Simulation summary

HfTiZn (I4mm, no. 107); r2SCAN meta-GGA; volume per atom: 18 A^3/atom
lead tungsten oxide (P2/c, no. 13); HSE06 hybrid DFT; volume per atom: 16 A^3/atom [observed: PbWO4 (I41/a): volume 14.91 Å³/atom (1 K, diffraction)]
CuZnTeI (P3m1, no. 156); HSE06 hybrid DFT; volume per atom: 29 A^3/atom
Hf$_{4}$ZnP (I422, no. 97); r2SCAN meta-GGA; volume per atom: 18 A^3/atom